Calculated properties

When the (11-20) surface of MnFe4Co (space group P3m1) (6.1 Å film) is calculated with PBEsol (remark: doubtful), the theoretical electronic band gap is 0.00 eV.

When a nanosheet of MnS6F2 (space group C2/m, monoclinic) (1 layer) is calculated with r2SCAN+rVV10 (remark: not the ground state), the theoretical electronic band gap is 1.16 eV.

When ordered In0.6Al0.4As0.2Sb0.8(100) (space group C2, monoclinic) (19.8 Å film) is calculated with HSE06, the theoretical electronic band gap is 1.26 eV.

We ran HSE06 on the (010) surface of InAlBP3 (space group Imm2) (5.5 Å film) and found that its theoretical electronic band gap is 0.00 eV.

When FeAsP (space group P2/m, monoclinic) is calculated with HSE06, the theoretical electronic band gap is 1.18 eV.

When ordered Mg0.5Cd0.5S(100) (space group P-4m2, tetragonal) (10.2 Å film) is calculated with HISS, the theoretical electronic band gap is 3.63 eV.

When Mn3CoSe4 (space group P-43m, cubic) is calculated with HSE06 (remark: not the ground state; doubtful), the theoretical electronic band gap is 2.00 eV.

We ran HSE06 on the (11-20) surface of SrRuFeO6 (space group P312) (10.1 Å film) and found that its theoretical electronic band gap is 1.81 eV.

We ran HISS on a slab model of the (100) surface of Sc2PdSi2 (about 13 Å thick (on the ordered crystal's own axes), with Mg for the outermost Sc) and found that its theoretical electronic band gap is 0.00 eV.

When TiNb4C4(001) (space group I4/m, tetragonal) (6.7 Å film) is calculated with HSE12s, the theoretical electronic band gap is 0.00 eV.

When Ba3Mg2Zn(110) (space group P4/mmm, tetragonal) (11.6 Å film) is calculated with vdW-DF2, the theoretical electronic band gap is 0.00 eV.

When the (100) surface of Cu3Ge (space group I4/mmm) (3.7 Å film) is calculated with r2SCAN+SOC, the theoretical electronic band gap is 0.00 eV.

When ordered Zn0.5Cd0.5Se (space group Pmn2_1, orthorhombic) is calculated with PBEsol, the theoretical electronic band gap is 0.94 eV. In the lab, Zn0.5Cd0.5Se (alloy, F-43m) shows a band gap of 2.1 eV (experimental value quoted from Adachi's 2009 compilation).

We ran r2SCAN+rVV10 on CsAcS2(11-20) (space group R3m, rhombohedral) (8.8 Å film) and found that its theoretical electronic band gap is 2.85 eV.

When a slab model of the (001) surface of VPd (about 12 Å thick) is calculated with HSE03, the theoretical electronic band gap is 0.00 eV.

We ran r2SCAN on SrMg2Sn2(100) (space group P4/nmm, tetragonal) (9.5 Å film) and found that its theoretical electronic band gap is 0.00 eV.